DFT-LDA gives orthorhombic W₃MoSe₆Te₂ in Pmm2 a calculated widest DOS gap near the Fermi level E_F of 0.815 eV and a calculated gap between the highest occupied and lowest unoccupied levels of 0.815 eV.

DFT (PBEsol) gives neutral Ni on the Ti site (site 2 of 2) in orthorhombic Ti₃Rh₂NiGaAl₂ in Amm2 (27-atom supercell) an average DOS within approximately ±0.4 eV of the Fermi level of 0.670 states/eV per atom.

PET-OMAD-S (machine-learned potential) gives a neutral vacancy on the Zr sublattice (site 3 of 8) in monoclinic Zr₈C₃N₅ in Cm (48-atom cell, chemical potentials of the pure elements) an energy of formation of 5.90 eV.

DFT (PBEsol) gives monoclinic Pd₃PtS₈ in C2/m (remark: doubtful: the cell and its end members may not have kept one structure) a mixing energy relative to PtS₂ and PdS₂ in the Pnnm structure of 9.559 meV atom⁻¹.

HISS gives monoclinic RaCoN₃ in C2/m a calculated min. direct gap of 0.991 eV.

r2SCAN meta-GGA gives a (100) slab of tetragonal ordered Cd₀.₂Zn₀.₈O in I4̄ (7.3 Å thick film) a γ_surf of 1.53 J m⁻².

DFT (PBEsol) predicts that trigonal Ti₅V₃Al₂N₆ in P3m1 has an average DOS within approximately ±0.4 eV of the Fermi level of 0.515 states/eV per atom, a G_VRH of 151.6 GPa, a VRH-averaged elastic modulus E of 369.8 GPa, a single-crystal elastic constant C11 of 424.9 GPa, a single-crystal elastic constant C12 of 126.7 GPa and a single-crystal elastic constant C13 of 122.7 GPa.

MVS gives Mg6ZnIn2 in P-62m an average DOS within approximately ±0.4 eV of the Fermi level of 0.310 states/eV per atom.

r2SCAN+rVV10 gives a (110) slab of monoclinic YMoN₃ in P2₁/m (6.0 Å thick film) a γ_surf of 1.08 J m⁻².

rev-vdW-DF2 gives a two-dimensional (2D) nanosheet of monoclinic ordered W₀.₅Mo₀.₅O₃ in Pm (2-layer slab) (remark: doubtful) an EA of 8.36 eV.

Experimentally, SrSnO3 (Pnma) has a volume of 13.13 Å³/atom (diffraction). DFT (PBEsol) gives orthorhombic SrSnO₃ in Imma a mean atomic volume of 13.3 A^3/atom.

HSE06 hybrid DFT predicts that Ti7TaC4 in R3m has an average DOS within approximately ±0.4 eV of the Fermi level of 0.357 states/eV per atom.

HSE06 hybrid DFT predicts that a (110) slab of tetragonal La₂AgCu in P4/mmm (10.5 Å thick film) (remark: doubtful: it includes the strain energy of another functional's geometry) has a γ_surf of 0.80 J m⁻².

PET-OMat-S (machine-learned potential) predicts that tetragonal Ni₁₅Sn₄Sb in P4/mmm has a G_VRH of 74.09 GPa, a VRH-averaged elastic modulus E of 193.2 GPa, a single-crystal elastic constant C11 of 238.3 GPa, a single-crystal elastic constant C12 of 126.9 GPa, a single-crystal elastic constant C13 of 126.8 GPa and a single-crystal elastic constant C33 of 237.7 GPa.

DFT (PBEsol) gives tetragonal FeCoNi₄S₈ in I4̄m2 an average DOS within approximately ±0.4 eV of the Fermi level of 0.508 states/eV per atom.

optB88-vdW predicts that Li substituting for Pt in Rb2PtTe2 in C2/m (1 in 7) (remark: doubtful) has a total spin magnetic moment of the cell of 0.447 Bohr magnetons and a maximum local spin moment of 0.079 Bohr magnetons.

PET-OMat-S (machine-learned potential) predicts that Co-site Al in cubic Fe₂CoGe in F4̄3m (1 out of 8) has a substitutional energy of 0.75 eV.

r2SCAN meta-GGA gives a slab model of the (010) surface of AuAsTe (around 8 Å in thickness, indices relative to the ordered structure's axes, outermost As exchanged for Bi) an average DOS within approximately ±0.2 eV of the Fermi level of 0.350 states/eV per atom.

HSE06 hybrid DFT predicts that Sr-site Ba in orthorhombic Sr₂Ag₄GaSn₃ in C222 (1 out of 6) has a substitutional energy of -0.16 eV.

optB88-vdW predicts that orthorhombic Co₅RuGe₂Si in Amm2 has an average DOS within approximately ±0.4 eV of the Fermi level of 1.229 states/eV per atom, a DOS spin polarization near E_F of -55.78 % and a maximum local spin moment of 1.145 Bohr magnetons.

DFT (PBEsol) gives a (001) slab of monoclinic RbO₃ in P2₁/c (3.7 Å thick film) a mean distance to the closest neighbouring atom of 1.720 Å, a vertical distance between the film's topmost and bottommost nuclei of 2.145 Å and a minimum interatomic distance of 1.349 Å.

r2SCAN meta-GGA predicts that Hf-site Nb (12-fold site) in trigonal Hf₆VAs₂ in P31m (1 out of 18) has an average DOS within approximately ±0.4 eV of the Fermi level of 0.689 states/eV per atom.

mTASK gives a (010) slab of orthorhombic YIr₂B₂ in Fddd (4.6 Å thick film) a vacuum work function of 4.01 eV.

SG4 predicts that the (11-20) surface of Rb2K2CdP2 in R-3m (5.8 Å film) has an EA of 1.24 eV.

MACE-MPA-0 (machine-learned potential) gives orthorhombic YNbN₂O in Pmc2₁ a formation energy of -1.86 eV per atom.

PET-OMat-S (machine-learned potential) gives a (001) slab of tetragonal BaIn₄Ge₂ in P4₂/mnm (8.9 Å thick film) a γ_surf of 0.37 J m⁻².

DFT-LDA predicts that a (001) slab of monoclinic WSi₂O₆ in C2/c (4.8 Å thick film) has a vacuum work function of 5.52 eV.

r2SCAN meta-GGA predicts that Ru2Co in P-6m2 has a mean atomic volume of 12.7 A^3/atom.

r2SCAN meta-GGA gives a neutral vacancy on the Sc sublattice (site 4 of 4) in monoclinic ordered Sc₀.₈₇₅Ga₀.₁₂₅N in C2/m (32-atom supercell) (remark: doubtful) a total spin magnetic moment of the cell of 1.091 Bohr magnetons.

MACE-MPA-0 (machine-learned potential) gives a neutral interstitial O atom in monoclinic Ga₆N₅As in Cm (24-atom cell, chemical potentials of the pure elements) an energy of formation of -1.08 eV.

r2SCAN+rVV10 predicts that a two-dimensional (2D) nanosheet of monoclinic MnSnSe₄ in P2/m (number of layers: 1) has a mean distance to the closest neighbouring atom of 2.545 Å, a z_max − z_min of the atomic positions of 3.042 Å, a lattice parameter a of 3.696 Å and a b of 6.408 Å.

rev-vdW-DF2 predicts that a (001) slab of orthorhombic Rh₅CuAl₆ in Immm (6.4 Å thick film) has a vacuum work function of 4.99 eV.